Ca2AgGa6Sn in C222, no. 21, calcium-site strontium (Sr_{Ca}), 1 out of 6 by SOGGA11 → density of states within about 0.4 eV of the Fermi level 0.232 states/eV per atom
W3MoSi8 in P4/mmm, neutral Si vacancy (site 3 of 4), 48-atom cell by DFT-HSE06 → density of states within about 0.4 eV of the Fermi level 0.191 states/eV per atom
Cs2NbCl4I2 in I4/mmm, no. 139, (100) surface, 3.9 Å slab by DFT-r2SCAN → work function 4.2 eV
MgZr2 in C2/m, (10-11) surface, 13.7 Å film by DFT (LDA) → work function 4.0 eV
CdAl2SnO6 in P-3m1, no. 164, neutral oxygen monovacancy (V_{O}) (next to 3 Al), relative to the pure elements, supercell of 30 atoms by SevenNet-l3i5+D3(BJ) (machine-learned potential) → formation energy 6.0 eV
Mg3Si2, (100) film, about 8 Å thick, with Li for the outermost Mg by DFT-HSE06 → work function 3.6 eV
SrCaNi4Sn2 in P-6m2, Zn substituting for Sn, 12.5% Zn by DFT-r2SCAN → density of states within about 0.4 eV of the Fermi level 0.627 states/eV per atom
CaCuO2 in P4/mmm, no. 123, calcium-site hafnium (Hf_{Ca}), 1 out of 8 by r²SCAN+rVV10 → density of states within about 0.4 eV of the Fermi level 0.158 states/eV per atom
Cs2NiBr5 in I4mm, no. 107 by PBEsol+DMFT → calculated band gap 0.3 eV
Ba2Au4Ga3Sb in C222, La substituting for Ba, 1 in 6 by DFT-r2SCAN → density of states within about 0.4 eV of the Fermi level 0.479 states/eV per atom
Ag5Cu3 in I4mm by MACE-MPA-0 (machine-learned potential) → bulk modulus 94 GPa
HfSi2C3 in Imm2, no. 44, (100) surface, 6.4 Å slab by r²SCAN+D3(BJ) → ionization energy 4.5 eV
AgCd2GaS4 in I-42m, no. 121, (100) surface, 8.6 Å slab by DFT-HSE06 → calculated band gap 2.3 eV; vs measured: bulk AgCd2GaS4 (Pmn21): band gap 2.15 eV (300 K)
HfFe4Pd in F-43m, no. 216, neutral hafnium on the iron site (Hf_{Fe}), relative to the pure elements, supercell of 24 atoms by r²SCAN+rVV10 (remark: doubtful: it includes the strain energy of another functional's geometry) → formation energy 1.0 eV
NbRhAu in I4mm, no. 107, (110) surface, 11.9 Å slab by DFT-PBEsol → density of states within about 0.2 eV of the Fermi level 0.655 states/eV per atom
CuIn2Bi2 in C2/c, no. 15, neutral indium on the bismuth site (In_{Bi}), relative to the pure elements, supercell of 30 atoms by r²SCAN+SOC (remark: doubtful: it includes the strain energy of another functional's geometry) → formation energy -0.3 eV
Hf6GaBi2 in P-62m, no. 189, neutral oxygen at an interstitial site (O_{i}), cell size N_atoms = 27 by DFT-r2SCAN → largest shift of a host atom 0.194 Å
BeAg2SiSe4 in I-4 by DFT-PBEsol → shear modulus (Hill average) 20.10 GPa, Young's modulus (Hill average) 54.74 GPa, elastic constant C11 91.07 GPa, elastic constant C12 58.44 GPa
Pd5Ni7 in C2/m, no. 12, (100) surface, 17.5 Å slab by DFT-r2SCAN → density of states within about 0.2 eV of the Fermi level 0.875 states/eV per atom, spin polarisation near the Fermi level -69.84 %, largest spin moment on one atom 1.127 μB
Mn4Co2SiGe in P-4m2, no. 115 by DFT-r2SCAN (remark: doubtful) → volume 12 Å³/atom
Cs2YbBr4 in I4/mmm, no. 139 by PET-OMat-S (machine-learned potential) → volume 41 Å³/atom
SnSi3C2Ge2 in Fmm2, neutral Ge-on-Sn antisite, 32-atom cell, from the pure elements by DFT-PBEsol → formation energy 0.1 eV
Au2Zn2Al in P2/c, no. 13, aluminum-site silicon (Si_{Al}), 1 out of 6 by DFT-r2SCAN → density of states within about 0.4 eV of the Fermi level 0.271 states/eV per atom
TiCrC in R3m, no. 160, (11-20) surface, 7.4 Å slab by MACE-MPA-0 (machine-learned potential) → surface energy 2.6 J/m2
CsNa2Bi in Fm-3m, no. 225, (110) surface, 8.6 Å slab by TM → work function 2.9 eV
LaYBiTe in R3m, P substituting for Te, 1 in 7 by DFT-r2SCAN → lattice constant a 4.517 Å, lattice constant c 22.05 Å, mean distance from the doped site to its 6 nearest neighbours 2.964 Å, change in volume per atom -1.530 %
Cd2Zn2S3Se in Fmm2, As substituting for S (site 2 of 2), 1 in 12 by MACE-MPA-0+D3(BJ) (machine-learned potential) → substitution energy 1.8 eV
Y4CoCu3 in Pmm2, no. 25, copper-site palladium (Pd_{Cu}) (site 3 of 3), 1 out of 12 by DFT-PBEsol → substitution energy -1.3 eV
Ti2CuAl3 in P63/mmc by EAM (force field) (remark: doubtful: it relaxed to a cell whose proportions differ from the given one's by over 8%) → elastic constant C44 19.16 GPa, Poisson's ratio (Hill average) 0.362, longitudinal speed of sound in a polycrystal 4.913 km/s, transverse speed of sound in a polycrystal 2.282 km/s, elastic Debye temperature 303.0 K
Mg14AlSn in Amm2, no. 38, neutral aluminum on the magnesium site (Al_{Mg}) (site 2 of 7), cell size N_atoms = 32 by r²SCAN-L (remark: doubtful) → density of states within about 0.4 eV of the Fermi level 0.403 states/eV per atom
W2TiMoTe8 in P-6m2, no. 187, neutral molybdenum on the tellurium site (Mo_{Te}) (site 2 of 4), cell size N_atoms = 36 by r²SCAN-L → density of states within about 0.4 eV of the Fermi level 0.317 states/eV per atom
Ba2MgAu6Si in R-3m, no. 166, (11-20) surface, 10.1 Å slab by SevenNet-0 (machine-learned potential) → surface energy 0.5 J/m2